| Formula | Symmetry | System | Method | Remark | Result | measured |
|---|---|---|---|---|---|---|
| Li2MnCr3O8 | P63mc | - | DFT-PBE | - | largest spin moment on one atom 3.141 μB | - |
| ZrSiC2 | P3m1 | at 3 GPa | DFT-PBEsol | - | volume 12.9 Å³/atom | - |
| KNa2Cl3 | Immm | +3% uniaxial strain along [100] | AM05 | - | computed smallest direct gap 4.917 eV | - |
| ZrHfO4 | I-4m2 | - | DFT-HSE06 | - | computed band gap 5.75 eV | - |
| LaAuAl3 | I4mm | - | DFT (LDA) | - | volume 19.9 Å³/atom | - |
| Mn3TeO6 | R-3 | +1% biaxial strain in the (0001) plane | MACE-MPA-0 (machine-learned potential) | not the ground state | energy relative to the unstrained cell 1.574 meV/atom; mean in-plane stress, positive in tension 1.966 GPa | - |
| CoNiGeSi | Pmm2 | - | PET-OMat-S (machine-learned potential) | doubtful: it relaxed to a cell whose proportions differ from the given one's by over 8% | shear modulus (Hill average) 46.36 GPa; Young's modulus (Hill average) 127.1 GPa; Poisson's ratio (Hill average) 0.371; longitudinal speed of sound in a polycrystal 5.536 km/s; transverse speed of sound in a polycrystal 2.506 km/s; elastic Debye temperature 364.7 K | - |
| WC-type NbN | - | -1.5% biaxial strain in the (0001) plane | DFT-PBEsol | - | volume 10.4 Å³/atom | unstrained NbN (P-6m2): volume = 10.44 Å³/atom (diffraction) |